First-principles data

crystal, symmetry, system, functional, remark, result, experimental value
Mo3ReS6Se2, P-6m2, -, PBE+D3(BJ), -, lattice parameter a 3.192 Å; unit-cell edge length c 24.30 Å; ρ 6.385 g/cc; average distance from each atom to its closest neighbor 2.420 Å; shortest bond length from Re to its first coordination sphere 2.390 Å; longest Re bond length in the first coordination shell 2.390 Å, -
tetragonal Ag2MnGeTe4, "I-42m, No. 121", -, DFT (PBEsol), not the ground state, lattice parameter a 7.791 Å; unit-cell edge length c 6.470 Å; ρ 7.220 g/cc; average distance from each atom to its closest neighbor 2.804 Å, -
CoAuSn8, C222, -2% uniaxial strain along [100], DFT (PBEsol), -, lattice parameter a 6.280 Å; cell parameter along the b axis 11.40 Å; unit-cell edge length c 6.420 Å; ρ 8.715 g/cc; average distance from each atom to its closest neighbor 2.679 Å; shortest bond length from Sn to its first coordination sphere 2.645 Å, -
gaspéite (nickelous carbonate), -, -, DFT (r2SCAN), -, lattice parameter a 4.597 Å; unit-cell edge length c 14.62 Å; ρ 4.420 g/cc; average distance from each atom to its closest neighbor 1.445 Å, "a = 4.608, c = 14.805 Å (calcite type), density = 4.388 g/cm³ (gaspeite)"
rhombohedral InBP2, "R3m, No. 160", -1% biaxial strain in the (0001) plane, DFT (PBE), -, lattice parameter a 3.646 Å; unit-cell edge length c 18.99 Å; ρ 4.274 g/cc; average distance from each atom to its closest neighbor 2.130 Å; shortest bond length from In to its first coordination sphere 2.445 Å; longest In bond length in the first coordination shell 2.540 Å, -
rhombohedral NaZn2BO3F2, "R32, No. 155", at 5 GPa, DFT (r2SCAN), -, lattice parameter a 4.789 Å; unit-cell edge length c 15.38 Å; ρ 4.088 g/cc; average distance from each atom to its closest neighbor 1.746 Å; smallest separation between any zinc atom and another atom 1.863 Å, -
orthorhombic Al2PAs, "Pmn2_1, No. 31", +1.6% biaxial strain in the (001) plane, DFT (PBEsol), -, lattice parameter a 3.997 Å; cell parameter along the b axis 6.923 Å; unit-cell edge length c 6.406 Å; ρ 2.995 g/cc; average distance from each atom to its closest neighbor 2.409 Å; shortest bond length from Al to its first coordination sphere 2.393 Å, -
L12 Fe3Pt, "Pm-3m, No. 221", at 9 GPa, DFT (PBE), -, lattice parameter a 3.679 Å; ρ 12.10 g/cc; average distance from each atom to its closest neighbor 2.601 Å; shortest bond length from Fe to its first coordination sphere 2.601 Å; longest Fe bond length in the first coordination shell 2.601 Å; relative volume variation -4.248 %, Fe3Pt (Pm-3m) at ambient pressure: a = 3.727 Å
monoclinic Ti4Nb4C5, "Cm, No. 8", +1.2% biaxial strain in the (001) plane, DFT (PBEsol), -, lattice parameter a 10.69 Å; cell parameter along the b axis 6.224 Å; unit-cell edge length c 6.089 Å; ρ 6.258 g/cc; average distance from each atom to its closest neighbor 2.128 Å; shortest bond length from Ti to its first coordination sphere 2.100 Å, -
tetragonal NbMn10Bi5, "I422, No. 97", -, DFT (PBE), -, lattice parameter a 10.51 Å; unit-cell edge length c 5.573 Å, -
ZrNbN2, P-6m2, +1.5% biaxial strain in the (0001) plane, DFT (PBE), -, lattice parameter a 3.116 Å; unit-cell edge length c 5.528 Å; ρ 7.577 g/cc; average distance from each atom to its closest neighbor 2.252 Å; shortest bond length from Nb to its first coordination sphere 2.235 Å; longest Nb bond length in the first coordination shell 2.235 Å, -
orthorhombic Ba3Ti2SnO9, "Cmm2, No. 35", +2.4% uniaxial strain along [010], DFT (r2SCAN), -, lattice parameter a 5.679 Å; cell parameter along the b axis 17.50 Å; unit-cell edge length c 4.083 Å; ρ 6.304 g/cc; average distance from each atom to its closest neighbor 2.128 Å; shortest bond length from O to its first coordination sphere 1.838 Å, -
monoclinic In4Ga3AlN8, "Pm, No. 6", -2% biaxial strain in the (001) plane, DFT (PBE), -, lattice parameter a 7.847 Å; cell parameter along the b axis 3.302 Å; unit-cell edge length c 8.232 Å; ρ 6.298 g/cc; average distance from each atom to its closest neighbor 2.006 Å; shortest bond length from Al to its first coordination sphere 1.897 Å, -
orthorhombic TaWN2, "Pmm2, No. 25", +0.75% biaxial strain in the (001) plane, DFT (r2SCAN), -, lattice parameter a 2.902 Å; cell parameter along the b axis 8.765 Å; unit-cell edge length c 4.990 Å; ρ 15.41 g/cc; average distance from each atom to its closest neighbor 2.207 Å; shortest bond length from W to its first coordination sphere 2.201 Å, -
orthorhombic InBAsSb, "Pmm2, No. 25", at 4.5 GPa, DFT (r2SCAN), -, lattice parameter a 3.423 Å; cell parameter along the b axis 4.098 Å; unit-cell edge length c 6.113 Å; ρ 6.240 g/cc; average distance from each atom to its closest neighbor 2.261 Å; shortest bond length from In to its first coordination sphere 2.584 Å, -
monoclinic CdZn2O3, "Cm, No. 8", +1.5% uniaxial strain along [100], DFT (PBE), -, lattice parameter a 12.68 Å; cell parameter along the b axis 3.363 Å; unit-cell edge length c 8.002 Å; ρ 5.847 g/cc; average distance from each atom to its closest neighbor 2.033 Å; shortest bond length from O to its first coordination sphere 1.968 Å, -